Within HSE06@PBE, rhombohedral KLaO2 in No. 166 ((10-10) plane strained biaxially by +3.6%, remaining dimensions unchanged) is found to have a calculated bandgap energy of 5.26 eV.

Within GW (G₀W₀@PBE), trigonal W2Se3Te in No. 156 (-0.5% (0001) biaxial strain) is found to have a calculated bandgap energy of 1.23 eV.

Within rSCAN, trigonal Ti3MoS2Se6 in No. 156 is found to have a calculated bandgap energy of 0.00 eV.

Within GGA-PBE, monoclinic SnGeScSb3Te8 in No. 6 is found to have a calculated bandgap energy of 0.00 eV.

Within HSE06, orthorhombic YCrO3 (collinear AFM, moments changing sign from one (110) plane to the next) is found to have a calculated bandgap energy of 4.38 eV.

Pb2Sb2O7 in Fd-3m was studied in GGA-PBE, where its calculated bandgap energy equals 0.00 eV.

MgZnO2 in P-4m2 (+1.5% biaxial strain in the (001) plane, other dimensions held) was studied in GW (G₀W₀@PBE), where its calculated bandgap energy equals 3.44 eV. Experimentally, Mg0.5Zn0.5O (alloy) has a band gap of 4.5 eV (film, metastable solid solution).

Within PW91, tetragonal InYAl2N4 in No. 111 is found to have a calculated bandgap energy of 1.27 eV.

Within GGA-PBE, orthorhombic MoCr3O8 in No. 65 (under 1.5 GPa pressure) is found to have a calculated bandgap energy of 0.00 eV.

Hf4AlGa in P4/nbm was studied in GGA-PBE, where its calculated bandgap energy equals 0.00 eV.

Within HSE06@PBE, trigonal LaYAl2O6 in No. 164 is found to have a calculated bandgap energy of 5.15 eV.

orthorhombic PdNiGe2 in No. 31 (+2.4% (001) biaxial strain) was studied in r²SCAN, where its calculated bandgap energy equals 0.00 eV.

trigonal Ga5AlN4P2 in No. 156 (-4.5% (0001) biaxial strain) was studied in r²SCAN, where its calculated bandgap energy equals 0.00 eV.

hexagonal CrNiAs in No. 189 was studied in revPBE, where its calculated bandgap energy equals 0.00 eV.

Within WC, rhombohedral HfZrTi2N4 in No. 160 is found to have a calculated bandgap energy of 0.00 eV.

Within LDA, an atomically thin sheet of NbMoO4 (under an in-plane biaxial strain of +2.4%) is found to have a calculated bandgap energy of 0.00 eV.

hexagonal BaTl2 in No. 191 was studied in r²SCAN, where its calculated bandgap energy equals 0.00 eV.

Cu6Hg3As4S12 in R3 (+0.5% uniaxial strain along [0001]) was studied in revPBE+D3(BJ), where its calculated bandgap energy equals 0.47 eV.

Within HSE06@PBE, W4S3Se5 in P3m1 (+2% biaxial strain in the (0001) plane) is found to have a calculated bandgap energy of 0.95 eV.

monoclinic VHfSSe3 in No. 6 was studied in r2SCAN+rVV10, where its calculated bandgap energy equals 0.00 eV.

orthorhombic PbCO3 in No. 62 was studied in PBE0@PBE, where its calculated bandgap energy equals 5.07 eV. As measured, it has a band gap of 4.4 eV.

AgBr in F-43m was studied in PBE0, where its calculated bandgap energy equals 2.68 eV. When AgBr (Fm-3m) is measured, the band gap is 2.5 eV (powder, UV-vis diffuse reflectance).

Within WC, trigonal AlB2N3 in No. 156 is found to have a calculated bandgap energy of 3.51 eV.

Within SCAN, orthorhombic Pb2HgS3 in No. 71 (remark: doubtful: so small a gap may close between the k-points) is found to have a calculated bandgap energy of 0.03 eV.

orthorhombic CsInP2S6 in No. 44 was studied in HSE06, where its calculated bandgap energy equals 2.08 eV.

Within HSE06@PBE, Rb4SeS4 in P-43m (+4.5% shear strain between [110] and [001]) is found to have a calculated bandgap energy of 1.87 eV.

Within r2SCAN+rVV10, orthorhombic WPt3Te8 in No. 44 is found to have a calculated bandgap energy of 0.00 eV.

Ag6STeBr2 in C2 was studied in HSE06@PBE, where its calculated bandgap energy equals 1.29 eV.

cubic LuGe2TaO6 in No. 225 was studied in GGA-PBE, where its calculated bandgap energy equals 1.18 eV.

Within HSEsol, trigonal Mo2S3Se in No. 156 (+3% axial strain in the [1-100] direction) is found to have a calculated bandgap energy of 1.07 eV. Experimentally, Mo2S3Se (alloy, P63/mmc) has an optical gap of 1.79 eV (1 layer, photoluminescence).

Within HSE06, orthorhombic SnS in No. 62 (-0.8% (010) biaxial strain) (remark: doubtful: the k-points may have missed a band edge, or a crossing of bands) is found to have a calculated bandgap energy of 1.12 eV. Experimentally, unstrained SnS (orthorhombic, Pnma) has a band gap of 1.09 eV (300 K, direct).

orthorhombic Pb3CdTe4 in No. 74 (-1.6% (100) biaxial strain) was studied in B3LYP, where its calculated bandgap energy equals 0.84 eV.